Simulation summary

According to SG4, V2CAl (R-3m) has a calculated band gap of 0.00 eV. When V2CAl (MAX phase) is measured, the band gap is 0 eV (metallic, no gap).
According to PBEsol, zinc-blende BN (+3.6% axial strain in the [111] direction) has a calculated smallest direct gap of 7.618 eV. When BN (hexagonal (layered), P63/mmc) is measured, the smallest direct gap is 6.42 eV (film, 300 K, photocurrent excitation spectroscopy).